r2SCAN+rVV10 predicts that alpha-GeSe (Pnma) has a volume of 23.7 Å³ per atom. In the lab, it shows a volume of 22.91 Å³/atom (diffraction).